Relaxed structures from a DFT study of As on N's site in InN (P63mc)

They can include metastable forms and reference structures, such as a clean host or a free molecule. Learned potentials proposed many of the starting structures, and made any amorphous part.

A periodic cell (AsIn36N35, charge +4), relaxed in HSE06 with forces of up to 0.15 eV/Å left:
72
Lattice="10.6423 0 0 5.3212 9.2165 0 0 0 11.4437" pbc="T T T"
N 9.227 1.236 0.081
In 7.104 2.114 0.117
In 14.248 8.168 0.113
As 10.197 1.745 1.558
N 3.487 2.046 2.129
N 5.287 5.106 2.144
N 8.814 5.114 2.134
N 12.384 5.07 2.129
N 7.068 8.138 2.133
N 10.615 8.175 2.155
N 6.999 2.032 2.28
N 14.134 8.147 2.282
In 3.535 4.09 2.848
In 8.85 7.151 2.843
In 1.937 0.858 2.901
In 5.214 0.983 2.867
In 7.042 4.116 2.88
In 10.581 4.303 2.902
In 5.31 7.12 2.88
In 12.331 7.1 2.867
In 8.42 0.788 3.236
N 1.766 1.01 5.022
N 5.301 1.003 5.015
N 3.552 4.099 4.999
N 7.073 4.116 5.024
N 10.627 4.09 5.027
N 5.328 7.14 5.022
N 8.88 7.173 4.994
N 12.388 7.162 5.013
N 8.819 0.998 5.312
In 3.567 2.075 5.693
In 10.681 2.068 5.685
In 5.311 5.115 5.748
In 8.82 5.147 5.7
In 12.449 5.126 5.694
In 14.193 8.042 5.742
In 7.095 8.135 5.696
In 10.635 8.19 5.744
In 6.963 2.13 5.75
N 3.636 2.075 7.841
N 8.824 5.162 7.843
N 12.489 5.182 7.842
N 7.11 8.132 7.838
N 7.086 2.091 7.913
N 5.338 5.127 7.908
N 10.669 8.205 7.907
N 14.225 8.16 7.906
In 8.862 1.018 8.038
N 10.71 2.086 8.045
In 1.97 0.923 8.405
In 10.655 4.314 8.402
In 5.36 1.022 8.614
In 3.57 4.107 8.572
In 7.102 4.125 8.613
In 5.351 7.159 8.608
In 8.893 7.182 8.581
In 12.437 7.201 8.613
In 10.878 2.183 10.426
N 1.939 0.984 10.588
N 10.69 4.258 10.592
N 3.576 4.113 10.739
N 8.903 7.189 10.742
N 5.429 1.05 10.78
N 7.136 4.095 10.778
N 5.339 7.209 10.776
N 12.491 7.248 10.782
In 3.607 2.071 11.395
In 5.342 5.135 11.43
In 8.898 5.145 11.407
In 12.466 5.16 11.395
In 7.129 8.208 11.405
In 10.667 8.209 11.436

A periodic cell (AsIn36N35, charge +3, net moment 1 μB), relaxed in DD-RSH-CAM with forces of up to 0.15 eV/Å left:
72
Lattice="10.6423 0 0 5.3212 9.2165 0 0 0 11.4437" pbc="T T T"
N 9.235 1.233 0.115
In 7.152 2.117 0.123
In 14.273 8.204 0.126
As 10.225 1.805 1.661
N 3.468 2.026 2.128
N 5.274 5.09 2.143
N 8.785 5.149 2.131
N 12.363 5.058 2.125
N 7.079 8.1 2.13
N 10.621 8.179 2.153
N 6.997 2.031 2.286
N 14.122 8.102 2.284
In 1.843 0.856 2.846
In 3.511 4.075 2.832
In 10.539 4.229 2.835
In 8.855 7.157 2.837
In 5.202 0.988 2.859
In 7.044 4.117 2.871
In 5.31 7.112 2.87
In 12.324 7.074 2.857
In 8.416 0.75 3.217
N 1.759 1.007 5.001
N 5.302 1.004 5.013
N 3.546 4.095 4.99
N 7.072 4.118 5.021
N 10.62 4.092 4.998
N 5.329 7.136 5.021
N 8.883 7.179 4.997
N 12.387 7.163 5.011
N 8.816 0.992 5.301
In 3.554 2.065 5.674
In 6.972 2.125 5.74
In 10.677 2.07 5.67
In 5.304 5.111 5.739
In 8.828 5.147 5.683
In 12.432 5.12 5.671
In 14.193 8.045 5.736
In 7.095 8.144 5.685
In 10.636 8.191 5.742
N 3.636 2.072 7.829
N 8.825 5.162 7.831
N 12.487 5.182 7.825
N 7.109 8.134 7.833
N 7.088 2.093 7.907
N 5.335 5.125 7.903
N 10.674 8.209 7.907
N 14.227 8.16 7.903
N 10.708 2.086 8.034
In 8.864 1.018 8.054
In 1.959 0.931 8.406
In 10.656 4.305 8.399
In 5.361 1.028 8.615
In 3.564 4.104 8.563
In 7.104 4.127 8.609
In 5.353 7.157 8.608
In 8.895 7.183 8.572
In 12.441 7.197 8.615
In 10.865 2.186 10.477
N 1.939 0.986 10.581
N 10.692 4.271 10.571
N 3.573 4.109 10.73
N 8.915 7.197 10.73
N 5.45 1.062 10.781
N 7.137 4.102 10.773
N 5.346 7.202 10.772
N 12.511 7.258 10.782
In 3.615 2.068 11.399
In 5.342 5.133 11.429
In 8.9 5.152 11.411
In 12.467 5.169 11.4
In 7.134 8.204 11.41
In 10.683 8.216 11.433

A periodic cell (AsIn36N35, charge +2), relaxed in DD-RSH-CAM with forces of up to 0.16 eV/Å left:
72
Lattice="10.6423 0 0 5.3212 9.2165 0 0 0 11.4437" pbc="T T T"
N 9.243 1.241 0.145
In 7.17 2.102 0.156
In 14.27 8.229 0.155
As 10.284 1.833 1.742
N 3.485 2.026 2.13
N 5.275 5.092 2.148
N 8.778 5.148 2.13
N 12.367 5.074 2.13
N 7.077 8.094 2.129
N 10.608 8.172 2.155
N 6.959 2.027 2.301
N 14.103 8.082 2.3
In 1.838 0.871 2.814
In 3.509 4.073 2.827
In 10.544 4.218 2.816
In 8.848 7.152 2.837
In 5.205 0.983 2.866
In 7.041 4.1 2.869
In 5.298 7.119 2.867
In 12.323 7.085 2.865
In 8.496 0.806 3.188
N 1.762 1.008 4.984
N 5.29 1 5.025
N 3.547 4.097 4.991
N 7.073 4.115 5.026
N 10.623 4.097 4.989
N 5.326 7.139 5.024
N 8.878 7.175 5.002
N 12.379 7.157 5.023
N 8.81 0.99 5.33
In 3.547 2.064 5.674
In 6.971 2.112 5.73
In 10.674 2.068 5.653
In 5.307 5.112 5.737
In 8.834 5.141 5.683
In 12.429 5.116 5.675
In 14.182 8.053 5.728
In 7.093 8.153 5.682
In 10.632 8.188 5.742
N 3.633 2.074 7.831
N 8.832 5.156 7.834
N 12.484 5.179 7.831
N 7.107 8.143 7.833
N 7.088 2.091 7.904
N 5.337 5.127 7.905
N 10.671 8.208 7.911
N 14.223 8.162 7.902
In 8.883 1.03 8.041
N 10.72 2.093 7.979
In 1.932 0.953 8.409
In 10.66 4.27 8.408
In 5.36 1.03 8.618
In 3.564 4.105 8.569
In 7.105 4.121 8.612
In 5.347 7.164 8.611
In 8.891 7.182 8.572
In 12.441 7.197 8.618
N 1.966 0.98 10.567
In 10.904 2.202 10.627
N 10.7 4.289 10.566
N 3.574 4.111 10.737
N 8.911 7.194 10.73
N 5.459 1.06 10.782
N 7.136 4.093 10.776
N 5.338 7.206 10.775
N 12.513 7.268 10.784
In 3.63 2.064 11.41
In 5.346 5.136 11.436
In 8.898 5.148 11.413
In 12.472 5.184 11.411
In 7.13 8.206 11.411
In 10.681 8.216 11.44

A periodic cell (AsIn36N35), relaxed in DD-RSH-CAM with forces of up to 0.27 eV/Å left:
72
Lattice="10.6423 0 0 5.3212 9.2165 0 0 0 11.4437" pbc="T T T"
In 5.33 5.127 0.006
N 3.604 2.05 2.147
N 7.04 2.05 2.15
As 10.641 2.035 2.068
N 8.843 5.162 2.148
N 12.447 5.164 2.147
N 7.121 8.145 2.148
N 14.164 8.141 2.148
N 5.324 5.121 2.169
N 10.643 8.19 2.161
In 5.321 1.017 2.847
In 3.547 4.094 2.837
In 7.1 4.094 2.839
In 5.323 7.174 2.839
In 8.873 7.168 2.847
In 12.412 7.168 2.848
In 2.014 0.888 2.977
In 8.632 0.885 2.976
In 10.646 4.364 2.972
N 5.329 1.021 5.015
N 3.561 4.104 5.008
N 7.098 4.103 5.01
N 5.329 7.168 5.011
N 8.884 7.177 5.016
N 12.417 7.177 5.016
N 1.829 1.002 5.12
N 8.832 1.002 5.118
N 10.65 4.153 5.115
In 3.591 2.075 5.733
In 7.068 2.074 5.733
In 10.651 2.053 5.656
In 5.329 5.126 5.711
In 8.842 5.145 5.731
In 12.46 5.145 5.731
In 7.103 8.157 5.734
In 10.651 8.198 5.723
In 14.198 8.157 5.735
N 10.642 2.047 7.854
N 3.579 2.067 7.881
N 7.065 2.067 7.881
N 5.322 5.12 7.885
N 8.837 5.136 7.879
N 12.449 5.136 7.879
N 7.094 8.156 7.882
N 10.643 8.192 7.89
N 14.192 8.156 7.883
In 1.807 1.005 8.463
In 8.836 1.005 8.465
In 10.643 4.135 8.46
In 5.321 1.02 8.593
In 3.555 4.1 8.593
In 7.088 4.1 8.594
In 5.322 7.16 8.595
In 8.872 7.169 8.593
In 12.413 7.169 8.593
N 1.834 1 10.615
N 8.826 1.001 10.617
N 10.65 4.165 10.611
N 5.33 1.028 10.752
N 3.555 4.101 10.76
N 7.104 4.1 10.76
N 5.329 7.177 10.761
N 8.877 7.175 10.751
N 12.423 7.175 10.752
In 10.651 2.058 11.009
In 3.543 2.043 11.421
In 7.115 2.043 11.424
In 8.892 5.12 11.422
In 12.409 5.121 11.42
In 7.105 8.217 11.423
In 10.649 8.198 11.433
In 14.195 8.216 11.423

A periodic cell (AsIn36N35, charge +1, net moment 1 μB), relaxed in DD-RSH-CAM with forces of up to 0.14 eV/Å left:
72
Lattice="10.6423 0 0 5.3212 9.2165 0 0 0 11.4437" pbc="T T T"
As 10.647 2.045 2.039
N 3.57 2.048 2.146
N 7.073 2.055 2.144
N 12.431 5.146 2.146
N 8.838 5.167 2.144
N 7.122 8.135 2.144
N 14.181 8.153 2.145
N 5.316 5.111 2.162
N 10.652 8.198 2.157
In 5.316 1.012 2.85
In 3.542 4.101 2.846
In 7.096 4.112 2.844
In 5.33 7.158 2.843
In 8.881 7.171 2.847
In 12.41 7.162 2.846
In 2 0.846 3
In 8.61 0.855 3.013
In 10.618 4.377 2.99
N 5.335 1.026 5.006
N 3.559 4.104 5.008
N 7.1 4.107 5.007
N 5.333 7.166 5.008
N 8.888 7.182 5.012
N 12.424 7.182 5.007
N 1.823 1.001 5.122
N 8.839 1.004 5.118
N 10.649 4.152 5.119
In 3.594 2.078 5.733
In 7.068 2.085 5.739
In 10.655 2.059 5.681
In 5.329 5.125 5.714
In 12.462 5.15 5.732
In 8.839 5.152 5.737
In 7.105 8.148 5.742
In 14.206 8.148 5.741
In 10.655 8.2 5.721
N 3.583 2.067 7.878
N 7.068 2.069 7.881
N 10.647 2.05 7.874
N 5.324 5.12 7.883
N 8.838 5.142 7.879
N 12.453 5.141 7.876
N 7.098 8.154 7.884
N 10.649 8.195 7.886
N 14.197 8.156 7.883
In 1.819 0.999 8.459
In 8.834 1.002 8.46
In 10.644 4.149 8.456
In 5.325 1.021 8.59
In 3.558 4.102 8.588
In 7.09 4.105 8.59
In 5.326 7.157 8.593
In 8.879 7.173 8.593
In 12.417 7.172 8.59
N 1.838 0.997 10.614
N 8.833 1.003 10.619
N 10.652 4.171 10.608
N 5.334 1.032 10.756
N 3.553 4.101 10.757
N 7.107 4.103 10.758
N 5.332 7.175 10.76
N 8.882 7.178 10.752
N 12.429 7.178 10.754
In 10.659 2.063 10.955
In 3.543 2.046 11.402
In 7.121 2.049 11.399
In 5.329 5.125 11.44
In 8.892 5.123 11.415
In 12.41 5.122 11.409
In 7.107 8.212 11.415
In 10.654 8.198 11.426
In 14.202 8.214 11.408

A periodic cell (AsIn36N35, charge +4), relaxed in DD-RSH-CAM with forces of up to 0.15 eV/Å left:
72
Lattice="10.6423 0 0 5.3212 9.2165 0 0 0 11.4437" pbc="T T T"
N 9.22 1.233 0.071
In 7.101 2.114 0.119
In 14.246 8.165 0.112
As 10.189 1.724 1.54
N 3.488 2.048 2.129
N 5.287 5.108 2.145
N 8.816 5.112 2.135
N 12.384 5.07 2.13
N 7.07 8.138 2.134
N 10.617 8.175 2.155
N 6.997 2.035 2.281
N 14.139 8.157 2.284
In 3.535 4.09 2.847
In 8.852 7.15 2.841
In 1.941 0.858 2.902
In 5.214 0.985 2.864
In 7.043 4.117 2.879
In 10.582 4.302 2.908
In 5.311 7.122 2.879
In 12.334 7.103 2.864
In 8.415 0.795 3.249
N 1.768 1.01 5.025
N 5.303 1.004 5.013
N 3.554 4.101 4.999
N 7.074 4.119 5.024
N 10.629 4.094 5.034
N 5.33 7.14 5.022
N 8.882 7.175 4.993
N 12.39 7.165 5.011
N 8.819 1 5.33
In 3.569 2.076 5.691
In 10.684 2.07 5.688
In 5.311 5.117 5.748
In 8.82 5.149 5.7
In 12.451 5.129 5.693
In 14.195 8.041 5.744
In 7.096 8.134 5.695
In 10.636 8.191 5.742
In 6.96 2.134 5.754
N 3.639 2.076 7.839
N 8.822 5.163 7.843
N 12.49 5.183 7.842
N 7.11 8.129 7.837
N 7.084 2.093 7.915
N 5.338 5.127 7.909
N 10.669 8.205 7.907
N 14.225 8.157 7.907
In 8.86 1.017 8.029
N 10.712 2.086 8.05
In 1.973 0.922 8.399
In 10.655 4.315 8.4
In 5.36 1.023 8.615
In 3.57 4.107 8.572
In 7.102 4.125 8.615
In 5.351 7.159 8.609
In 8.894 7.182 8.581
In 12.437 7.201 8.614
In 10.877 2.179 10.414
N 1.941 0.981 10.58
N 10.689 4.255 10.59
N 3.575 4.112 10.739
N 8.901 7.187 10.743
N 5.426 1.049 10.782
N 7.134 4.096 10.781
N 5.339 7.208 10.777
N 12.489 7.245 10.785
In 3.603 2.07 11.394
In 5.341 5.135 11.431
In 8.898 5.142 11.408
In 12.463 5.155 11.396
In 7.128 8.21 11.405
In 10.666 8.209 11.436

A periodic cell (AsIn36N35, charge +4, net moment 2 μB), relaxed in DD-RSH-CAM with forces of up to 0.15 eV/Å left:
72
Lattice="10.6423 0 0 5.3212 9.2165 0 0 0 11.4437" pbc="T T T"
N 9.221 1.228 0.08
In 7.099 2.12 0.115
In 14.248 8.158 0.109
As 10.138 1.724 1.574
N 3.498 2.048 2.128
N 5.291 5.107 2.14
N 8.814 5.107 2.132
N 12.396 5.077 2.123
N 7.066 8.141 2.132
N 10.615 8.176 2.154
N 7.01 2.036 2.279
N 14.137 8.133 2.274
In 3.538 4.092 2.844
In 8.855 7.151 2.834
In 1.965 0.853 2.919
In 5.226 0.985 2.865
In 7.04 4.117 2.88
In 10.596 4.33 2.909
In 5.309 7.119 2.879
In 12.334 7.103 2.863
In 8.393 0.755 3.264
N 1.766 1.013 5.034
N 5.305 1.004 5.014
N 3.555 4.101 4.995
N 7.075 4.118 5.024
N 10.63 4.099 5.031
N 5.33 7.141 5.022
N 8.881 7.177 4.987
N 12.389 7.169 5.011
N 8.823 1.001 5.337
In 3.573 2.079 5.694
In 10.683 2.076 5.693
In 5.311 5.117 5.747
In 12.455 5.132 5.689
In 8.818 5.153 5.697
In 14.194 8.038 5.747
In 7.096 8.134 5.697
In 10.634 8.19 5.742
In 6.96 2.134 5.758
N 3.64 2.076 7.84
N 8.823 5.163 7.839
N 12.489 5.184 7.836
N 7.109 8.13 7.839
N 7.084 2.095 7.919
N 5.337 5.127 7.907
N 10.668 8.206 7.907
N 14.225 8.158 7.909
In 8.858 1.016 8.033
N 10.71 2.087 8.052
In 1.973 0.923 8.402
In 10.656 4.319 8.398
In 5.362 1.023 8.617
In 3.568 4.107 8.569
In 7.101 4.128 8.613
In 5.35 7.158 8.608
In 8.894 7.182 8.58
In 12.437 7.201 8.613
In 10.868 2.187 10.407
N 1.931 0.982 10.587
N 10.688 4.262 10.583
N 3.573 4.109 10.736
N 8.903 7.186 10.741
N 5.429 1.048 10.783
N 7.136 4.098 10.778
N 5.341 7.203 10.774
N 12.488 7.246 10.781
In 3.604 2.068 11.393
In 5.34 5.133 11.427
In 8.9 5.142 11.404
In 12.463 5.159 11.393
In 7.129 8.204 11.403
In 10.667 8.207 11.437
